At the r2SCAN+D3(BJ) level, fcc Ar (at 2 GPa) shows a cell volume per atom of 28.8 A^3/atom.
At the rigid-ion Morse (force field) level, 9R-BaGeO3 [R-3m] shows a cell volume per atom of 13.2 A^3/atom.
According to TPSS, tetragonal Pb2HfO4 [I4/mmm, #139] (at 12 GPa) has a cell volume per atom of 14.3 A^3/atom.
At the HSE06 hybrid DFT level, SrYLuF8 [C2] shows a cell volume per atom of 13.2 A^3/atom.
At the r2SCAN meta-GGA level, orthorhombic Cs2Rh2NiS4 [Cmme, #67] shows a cell volume per atom of 25.4 A^3/atom.
According to DFT (PBEsol), rhombohedral Sr2CoGe [R3m, #160] (+1% uniaxial strain along [0001]) has a cell volume per atom of 30.2 A^3/atom.
At the OFR2 level, LaCdPb [P63mc] shows a cell volume per atom of 27.9 A^3/atom.
According to DFT (PBEsol), orthorhombic FeCo3Ni2 [Cmmm, #65] has a cell volume per atom of 10.6 A^3/atom.
At the r2SCAN meta-GGA level, RbLiAg2Te2 [P-3m1] shows a cell volume per atom of 28.1 A^3/atom.
According to r2SCAN+SOC, SrCa3Ge6 [Pm] has a cell volume per atom of 28.5 A^3/atom.
According to DFT (PBEsol), monoclinic HfTi3Se8 [C2/m, #12] has a cell volume per atom of 21.6 A^3/atom.
According to HSE06 hybrid DFT, tetragonal Mg2SnGeP4 [I-4, #82] has a cell volume per atom of 23.4 A^3/atom.
At the rMS-RPBEl level, tetragonal Ag5Cu2 [I4/mmm, #139] shows a cell volume per atom of 15.6 A^3/atom.
At the PET-OMAD-S (machine-learned potential) level, rhombohedral CdHg2Zn2S5 [R3m, #160] (at 4 GPa) shows a cell volume per atom of 21.4 A^3/atom.
According to HSE06 hybrid DFT, rhombohedral Sc4CdCu2Zn [R-3m, #166] (+0.75% biaxial strain in the (0001) plane) has a cell volume per atom of 19.2 A^3/atom.
According to DFT (PBEsol), trigonal Rh2Ga2Sn [P-3m1, #164] has a cell volume per atom of 16.8 A^3/atom.
According to optB86b-vdW, tetragonal Hf3NiRh2 [P4/mmm, #123] has a cell volume per atom of 16.6 A^3/atom.
At the DFT (PBEsol) level, monoclinic SrSn5Te6 [C2/m, #12] shows a cell volume per atom of 32.0 A^3/atom.
At the PET-MAD-S 1.6+D3(BJ) (machine-learned potential) level, rhombohedral Cd6S5Te [R3, #146] (at 3 GPa) shows a cell volume per atom of 25.1 A^3/atom.
At the DFT (PBEsol) level, RuZn4Cd2 [I4/mmm] shows a cell volume per atom of 16.5 A^3/atom.
At the r2SCAN meta-GGA level, orthorhombic TiCu3Al8 [C222, #21] (at 12 GPa) shows a cell volume per atom of 14.0 A^3/atom.
According to PBEsol+D3, tetragonal PbCaSn2O6 [P4/mmm, #123] has a cell volume per atom of 13.1 A^3/atom.
At the HSE06 hybrid DFT level, Nb2NiBi [P21/m] (-0.5% biaxial strain in the (010) plane) shows a cell volume per atom of 17.9 A^3/atom.
At the r2SCAN meta-GGA level, orthorhombic Ni3Zn3Ga2 [Pmmm, #47] shows a cell volume per atom of 12.4 A^3/atom.
According to r2SCAN meta-GGA, kesterite Cu2ZnSnS4 (+2.4% biaxial strain in the (110) plane) has a cell volume per atom of 20.4 A^3/atom. In the lab, unstrained Cu2ZnSnS4 (I-4) shows a volume of 20.02 Å³/atom (293 K, diffraction).
According to DFT (PBEsol), orthorhombic Mn2IrCo2PdAl2 [Pmmm, #47] has a cell volume per atom of 12.6 A^3/atom.
According to r2SCAN meta-GGA, orthorhombic Ca2MgRu2 [Immm, #71] has a cell volume per atom of 21.9 A^3/atom.
According to DFT (PBEsol), orthorhombic Sr2Os4GeP3 [Amm2, #38] (at 9 GPa) has a cell volume per atom of 16.5 A^3/atom.
According to MACE-MPA-0 (machine-learned potential), AlB2-type BaGa2 [P6/mmm, #191] has a cell volume per atom of 29.2 A^3/atom.
At the EAM (force field) level, tetragonal TaTiCo2 [P4/mmm, #123] (-1.5% uniaxial strain along [001]) shows a cell volume per atom of 14.1 A^3/atom.
At the MS-PBEl level, ZrNbSi2P2 [P4mm] shows a cell volume per atom of 16.1 A^3/atom.
At the CHGNet 0.3.0+D3(BJ) (machine-learned potential) level, orthorhombic C2N2S [Pbca, #61] (remark: doubtful: it relaxed to a cell whose proportions differ from the given one's by over 8%) shows a cell volume per atom of 17.2 A^3/atom. Experiment gives it a volume of 18.88 Å³/atom (diffraction).